HISS gives orthorhombic SnSi2O6 in Ima2 a theoretical energy gap of 6.53 eV.
LDA+U gives AgHg2AlS4 in I-42m a theoretical energy gap of 0.34 eV.
r²SCAN predicts that tetragonal ZrWCoSi2 in I-4m2 ((110) biaxial strain, ε_∥ = +3%, ε_⊥ = 0) has a theoretical energy gap of 0.00 eV.
r²SCAN gives MgCo2Al3 in P4/mmm (on the lattice of MgRu2Al3) a theoretical energy gap of 0.00 eV.
r2SCAN+SOC gives trigonal Mg6Pd2Zn in P-3m1 a theoretical energy gap of 0.00 eV.
Measurements on unstrained HgSe (F-43m) find a band gap of 0.0 eV (zero-gap material). HSE06+D3(BJ) predicts that cinnabar-type mercuric selenide ((11-20) biaxial strain, ε_∥ = +3%, ε_⊥ = 0) has a theoretical energy gap of 1.48 eV.
LDA gives cubic BaMgGe in F-43m (remark: doubtful: the gap is so narrow that the bands may be crossed or inverted) a theoretical energy gap of 0.04 eV.
r2SCAN+D3(BJ) predicts that monoclinic GaSeF in C2/m has a theoretical energy gap of 2.54 eV.
HSE predicts that rhombohedral RuPt2Al4 in R-3m (uniaxial [0001] strain of +1%) has a theoretical energy gap of 0.00 eV.
rMS-RPBEl gives In3NPAs in P3m1 (at 2 GPa) a theoretical energy gap of 0.00 eV.
HSE predicts that PtLi2In in P4/mmm (on the lattice of PtAu2In) has a theoretical energy gap of 0.00 eV.
HSE12s predicts that CuSn2GaO4 in C2/m (+3% uniaxial strain along [001], other dimensions held) has a theoretical energy gap of 2.08 eV.
HSE predicts that orthorhombic Sn2Cd3SSe4 in Imm2 (at the lattice parameters of Zn2Cd3SSe4) has a theoretical energy gap of 1.12 eV.
HSE gives orthorhombic Ta4ZrNbW2Co4 in Amm2 ((001) biaxial strain, ε_∥ = +1.5%, ε_⊥ = 0) a theoretical energy gap of 0.00 eV.
In the lab, Ba2BiTaO6 (R-3) shows a band gap of 3.2 eV (film, 40 nm, optical absorption). LDA gives monoclinic Ba2BiTaO6 ((100) biaxial strain, ε = +1%) a theoretical energy gap of 2.35 eV.
vdW-DF-cx predicts that hexagonal CsBaCO3F in P-6m2 has a theoretical energy gap of 4.31 eV.
HSE predicts that HfVN2 in Pmmn (on the lattice of HfTiN2) has a theoretical energy gap of 0.00 eV.
HSE gives InAl5As6 in C222 a theoretical energy gap of 2.12 eV.
r2SCAN+rVV10 predicts that trigonal Co2Al3 in P-3m1 has a theoretical energy gap of 0.00 eV.
HSE gives trigonal caesium hexafluorotitanate in P-3m1 a theoretical energy gap of 7.20 eV.
HSE gives cubic ordered RbTa0.75Nb0.25O3 in Im-3m (at the lattice parameters of K4Ta3NbO12) a theoretical energy gap of 3.31 eV.
GW (G0W0@r2SCAN) gives monoclinic ordered Cs0.2Rb0.2Li0.6Br in Cm a theoretical energy gap of 6.93 eV.
r²SCAN gives Ag2Al in C2/c (on the lattice of Ag2In) a theoretical energy gap of 0.00 eV.
PBEsol+U predicts that Hg5ZnSe2Te4 in P3m1 (on the lattice of Cd5ZnSe2Te4) has a theoretical energy gap of 0.00 eV.
HSE gives rhombohedral Ba4N2FI in R-3m (at the lattice parameters of Ba4N2FBr) a theoretical energy gap of 1.81 eV.
HSE predicts that HgMg3Te4 in Amm2 (+2% uniaxial strain along [001], other dimensions held) has a theoretical energy gap of 1.64 eV.
Experiment gives unstrained CdS (phase not stated) a band gap of 2.4 eV (bulk macrocrystals). HSE gives rock salt cadmium(II) sulfide in Fm-3m ((111) biaxial strain, ε = +1%) a theoretical energy gap of 1.18 eV.
SOGGA gives monoclinic Sc2PdPtZn in Cm a theoretical energy gap of 0.00 eV.
HSE gives hexagonal Zr6PtBi2 in P-62m a theoretical energy gap of 0.00 eV.
HSE gives orthorhombic ordered RbAl0.25Ga0.75Si0.5Ge0.5 in Imm2 (under uniaxial strain of +2.4% in the [001] direction, other dimensions fixed) a theoretical energy gap of 0.63 eV.
r2SCAN0 gives orthorhombic ordered Ba0.75Ca0.25Te in Cmmm ((001) biaxial strain, ε = +1%) a theoretical energy gap of 3.18 eV.
HSE gives tetragonal YScV2O8 in I-4 a theoretical energy gap of 4.05 eV.